Relaxed structures from a DFT study of Gd on Ti's site in TiO2 (I41/amd)

They can include metastable forms and reference structures, such as a clean host or a free molecule. Learned potentials proposed many of the starting structures, and made any amorphous part.

A periodic cell (GdO48Ti23, charge +1), relaxed in r2SCAN with forces of up to 0.40 eV/Å left:
72
Lattice="0 0 9.58 -7.5551 7.5551 0 -9.4438 -1.8888 4.79" pbc="T T T"
Ti -7.551 6.563 1.169
Ti -3.873 2.855 1.266
O -9.435 6.674 1.582
O -5.802 2.873 1.757
O -7.546 6.781 3.118
O -11.313 6.586 3.195
O -7.743 2.394 3.277
O -3.847 2.871 3.316
Ti -9.613 3.168 3.496
Ti -5.645 -0.974 3.608
O -8.766 1.367 3.621
Ti -9.433 6.765 3.566
Ti -5.588 2.752 3.688
O -9.213 4.901 3.913
O -1.937 1.025 4.031
O -13.194 4.704 4.023
O -5.892 4.668 4
O -5.633 0.891 4.051
O -9.359 -1.086 5.32
O -9.774 3.086 5.389
O -5.707 -0.962 5.603
O -13.273 2.834 5.611
O -5.615 2.798 5.637
O -9.462 6.684 5.571
Gd -9.429 1.006 5.877
Ti -1.857 1.027 6.018
Ti -13.235 4.717 6.014
Ti -5.707 4.689 5.979
Ti -9.481 4.834 5.98
Ti -5.58 0.895 6.06
O -7.595 4.634 6.379
O -15.123 4.665 6.382
O -11.37 4.888 6.425
O -11.51 0.935 6.522
O -3.712 0.933 6.472
O -7.386 0.975 6.53
O -9.475 4.597 7.944
O -1.775 1.154 8.011
O -13.25 4.667 7.999
O -5.703 4.686 7.974
O -9.427 0.939 8.141
O -5.568 0.89 8.082
Ti -7.602 4.561 8.339
Ti -7.494 0.833 8.416
Ti -11.27 1.002 8.414
Ti -3.717 0.985 8.441
Ti -15.144 4.646 8.375
Ti -11.36 4.774 8.383
O -7.659 6.445 8.642
O -7.477 -0.999 8.792
O -7.507 2.75 8.819
O -11.374 2.875 8.792
O -11.18 6.642 8.805
O -3.783 2.862 8.856
O -7.57 4.689 10.341
O -7.563 0.893 10.42
O -11.319 0.997 10.423
O -3.852 0.97 10.42
O -15.102 4.667 10.354
O -11.408 4.763 10.37
Ti -7.623 2.771 10.72
Ti -11.412 2.874 10.736
Ti -7.499 -0.993 10.766
Ti -11.321 6.632 10.783
O -9.41 -1.031 11.095
O -9.474 3.001 11.116
O -5.645 -0.938 11.199
O -13.265 2.84 11.189
O -7.526 -1.07 12.741
O -11.389 2.839 12.739
Ti -9.392 -1.275 13.034
Ti -13.3 2.833 13.191

A periodic cell (GdO96Ti47, charge +1), relaxed in r2SCAN with forces of up to 0.14 eV/Å left:
144
Lattice="0 -7.5551 9.58 0 7.5551 9.58 -11.3326 -7.5551 0" pbc="T T T"
O -3.792 -2.824 0.786
Ti -7.482 -4.763 1.266
O -1.894 -0.922 1.593
O -5.626 -4.724 1.659
O -3.748 -4.716 3.205
O -3.789 -0.927 3.174
O -0.011 -0.923 3.156
O -7.474 -4.774 3.291
Ti -9.446 -8.467 3.591
Ti -1.911 -0.912 3.576
Ti -9.42 -4.725 3.651
Ti -5.639 -4.728 3.659
O -9.448 -6.612 4.007
O -5.599 -6.625 4.046
O -5.644 -2.823 4.022
O -1.896 -2.815 3.977
O -1.917 0.948 4.011
O -9.417 -8.495 5.588
O -9.364 -4.72 5.629
O -5.642 -4.722 5.631
O -1.852 -4.699 5.576
O -5.672 -0.937 5.587
O -1.933 -0.93 5.571
O -1.951 2.836 5.629
Ti -9.487 -10.403 5.877
Ti -1.931 -2.816 5.923
Ti -9.406 -6.604 5.998
Ti -5.644 -6.615 6.028
Ti -9.414 -2.832 5.989
Ti -5.666 -2.816 5.986
Ti -5.662 0.941 6
Ti -1.912 0.951 5.991
O -0.007 -2.679 6.33
O -11.329 -6.587 6.362
O -7.524 -6.643 6.407
O -3.75 -6.607 6.434
O -7.539 -2.819 6.413
O -3.783 -2.819 6.399
O -3.791 0.955 6.411
O 0.001 4.681 6.356
O -1.917 -2.871 7.946
O -5.649 -6.66 8.016
O -9.416 -6.481 7.952
O -1.815 -6.433 7.995
O -9.434 -2.862 7.976
O -5.664 -2.816 7.995
O -5.668 0.903 7.994
O -1.885 0.914 7.978
O -1.899 4.649 7.953
O -9.589 -10.786 8.072
Ti -11.323 -6.543 8.308
Ti -11.319 -2.946 8.296
Ti -0.147 -2.521 8.291
Ti -7.552 -6.64 8.393
Ti -3.751 -6.582 8.408
Ti -7.552 -2.857 8.403
Ti -3.823 -2.835 8.412
Ti -7.544 0.913 8.402
Ti -3.784 0.943 8.401
O -10.565 -11.823 8.456
Ti -7.444 -10.452 8.451
O -11.071 -8.354 8.709
O -0.089 6.473 8.656
O -7.711 -8.547 8.782
O -3.682 -8.485 8.78
O -7.509 -4.736 8.802
O -3.803 -4.708 8.823
O -7.551 -0.965 8.811
O -3.753 -0.948 8.813
O -3.781 2.833 8.794
O -0.006 2.827 8.789
O -11.278 -14.291 10.127
O -0.334 -2.581 10.199
O -11.326 -2.838 10.335
O -0.043 0.986 10.348
O -7.487 -10.411 10.402
O -7.561 -6.64 10.37
O -3.832 -6.607 10.38
O -7.566 -2.852 10.386
O -3.775 -2.825 10.398
O -7.547 0.92 10.395
O -3.821 0.953 10.377
Gd -11.311 -12.206 10.707
Ti -7.575 -8.522 10.778
Ti -3.796 -8.487 10.77
Ti -7.563 -4.741 10.78
Ti -3.84 -4.716 10.841
Ti -7.555 -0.967 10.792
Ti -3.789 -0.936 10.802
Ti -0.027 -0.845 10.815
Ti -3.774 2.837 10.781
Ti -0.009 2.85 10.809
Ti -0.009 6.571 10.774
O -9.468 -8.561 11.189
O -5.68 -8.501 11.178
O -9.453 -4.747 11.174
O -5.71 -4.73 11.233
O -9.452 -0.965 11.186
O -5.676 -0.953 11.217
O -1.93 -0.801 11.237
O -1.893 2.852 11.182
O -9.274 -12.216 11.326
O -2.044 -4.809 11.314
O -7.561 -8.504 12.759
O -7.593 -4.723 12.779
O -3.801 -0.996 12.803
O -7.57 -0.92 12.782
O -0.011 -0.945 12.769
O -0.005 2.834 12.76
O -3.861 -4.663 12.862
O -11.328 -12.25 12.954
Ti -9.448 -8.528 13.169
Ti -5.678 -8.492 13.172
Ti -9.438 -4.769 13.155
Ti -5.688 -4.718 13.227
Ti -1.885 -4.715 13.216
Ti -5.681 -0.932 13.204
Ti -1.922 -0.93 13.2
Ti -1.897 2.837 13.169
O -9.408 -10.385 13.597
O -9.437 -6.631 13.559
O -5.693 -6.611 13.603
O -9.464 -2.832 13.57
O -5.768 -2.819 13.638
O -1.907 -2.817 13.597
O -1.904 0.954 13.598
O -9.473 -4.734 15.145
O -9.421 -8.506 15.161
O -5.719 -4.71 15.215
O -5.685 -0.947 15.206
O -1.909 -0.932 15.199
Ti -9.405 -6.623 15.544
Ti -5.709 -2.82 15.583
Ti -1.928 -2.825 15.556
Ti -1.882 0.976 15.567
O -11.316 -6.676 15.893
O -7.548 -6.6 15.985
O -3.824 -2.814 15.987
O -7.651 -2.808 16.091
O -9.431 -6.698 17.53
O -5.666 -2.814 17.615
Ti -11.299 -6.921 17.83
Ti -3.729 -2.829 17.976
O -7.521 -4.762 18.41

A periodic cell (GdO48Ti23, charge +1), relaxed in HSE06 with forces of up to 0.24 eV/Å left:
72
Lattice="0 0 9.58 -7.5551 7.5551 0 -9.4438 -1.8888 4.79" pbc="T T T"
Ti -7.548 6.553 1.179
Ti -3.864 2.855 1.257
O -9.438 6.671 1.591
O -5.797 2.862 1.758
O -7.545 6.756 3.11
O -11.323 6.611 3.181
O -7.761 2.452 3.3
O -3.847 2.852 3.308
Ti -9.624 3.2 3.491
Ti -5.651 -0.972 3.609
O -8.733 1.446 3.625
Ti -9.442 6.775 3.556
Ti -5.564 2.753 3.684
O -9.254 4.925 3.91
O -1.917 1.026 4.037
O -13.205 4.704 4.033
O -5.847 4.675 4.012
O -5.652 0.889 4.06
O -9.37 -1.106 5.301
O -9.751 3.103 5.386
O -5.697 -0.964 5.593
O -13.276 2.833 5.599
O -5.62 2.798 5.622
O -9.47 6.682 5.562
Gd -9.422 1.001 5.869
Ti -1.863 1.022 6.018
Ti -13.236 4.716 6.015
Ti -5.698 4.689 5.975
Ti -9.483 4.838 5.989
Ti -5.583 0.894 6.058
O -7.589 4.641 6.387
O -15.121 4.671 6.398
O -11.375 4.871 6.442
O -11.513 0.947 6.532
O -3.718 0.946 6.475
O -7.38 0.963 6.548
O -9.474 4.607 7.935
O -1.781 1.096 7.994
O -13.252 4.676 7.99
O -5.697 4.664 7.962
O -9.426 0.943 8.129
O -5.567 0.892 8.074
Ti -7.6 4.545 8.328
Ti -7.499 0.828 8.422
Ti -11.242 1 8.415
Ti -3.736 0.978 8.44
Ti -15.139 4.649 8.379
Ti -11.363 4.771 8.384
O -7.641 6.416 8.643
O -7.488 -0.992 8.808
O -7.516 2.746 8.837
O -11.371 2.87 8.807
O -11.205 6.635 8.817
O -3.765 2.86 8.86
O -15.108 4.67 10.348
O -7.563 4.691 10.33
O -7.561 0.896 10.414
O -11.323 0.993 10.413
O -3.843 0.968 10.403
O -11.406 4.762 10.361
Ti -7.619 2.775 10.725
Ti -11.409 2.873 10.737
Ti -7.504 -0.991 10.775
Ti -11.325 6.629 10.783
O -9.415 -1.028 11.108
O -9.47 2.996 11.122
O -5.652 -0.939 11.209
O -13.26 2.842 11.197
O -7.537 -1.071 12.735
O -11.391 2.855 12.731
Ti -9.403 -1.329 13.027
Ti -13.304 2.834 13.19

A periodic cell (GdO48Ti23, charge +1), relaxed in DD-RSH-CAM:
72
Lattice="0 0 9.58 -7.5551 7.5551 0 -9.4438 -1.8888 4.79" pbc="T T T"
Ti -7.55 6.538 1.182
Ti -3.856 2.856 1.259
O -9.444 6.663 1.6
O -5.796 2.854 1.763
O -7.546 6.724 3.099
O -11.329 6.634 3.169
O -7.751 2.503 3.29
O -3.846 2.834 3.293
Ti -9.626 3.208 3.495
Ti -5.654 -0.971 3.61
O -8.696 1.492 3.623
Ti -9.444 6.772 3.551
Ti -5.561 2.755 3.682
O -9.303 4.936 3.916
O -1.9 1.024 4.042
O -13.217 4.704 4.037
O -5.813 4.677 4.023
O -5.668 0.893 4.071
O -9.391 -1.125 5.283
O -9.715 3.118 5.381
O -5.674 -0.963 5.583
O -13.288 2.835 5.588
O -5.628 2.801 5.61
O -9.476 6.691 5.555
Gd -9.417 1 5.852
Ti -1.87 1.02 6.014
Ti -13.24 4.72 6.009
Ti -5.695 4.691 5.976
Ti -9.488 4.847 5.993
Ti -5.584 0.899 6.057
O -15.123 4.679 6.407
O -7.588 4.656 6.397
O -11.377 4.85 6.449
O -11.516 0.964 6.546
O -3.722 0.961 6.482
O -7.372 0.942 6.561
O -9.472 4.63 7.926
O -1.785 1.047 7.977
O -5.692 4.643 7.952
O -13.25 4.685 7.976
O -9.426 0.947 8.125
O -5.565 0.902 8.067
Ti -7.593 4.542 8.325
Ti -7.503 0.833 8.427
Ti -11.247 0.996 8.423
Ti -3.743 0.972 8.443
Ti -15.132 4.657 8.38
Ti -11.361 4.764 8.384
O -7.609 6.396 8.656
O -7.499 -0.992 8.818
O -7.529 2.745 8.845
O -11.37 2.87 8.819
O -11.233 6.63 8.826
O -3.751 2.854 8.872
O -15.11 4.674 10.34
O -7.564 4.679 10.329
O -7.559 0.897 10.406
O -11.321 0.994 10.406
O -3.836 0.969 10.394
O -11.399 4.759 10.355
Ti -7.618 2.773 10.729
Ti -11.408 2.872 10.74
Ti -7.511 -0.99 10.775
Ti -11.335 6.629 10.783
O -9.417 -1.028 11.121
O -9.474 2.989 11.139
O -5.658 -0.945 11.22
O -13.26 2.841 11.208
O -7.543 -1.065 12.726
O -11.389 2.866 12.728
Ti -9.405 -1.357 13.021
Ti -13.3 2.827 13.193
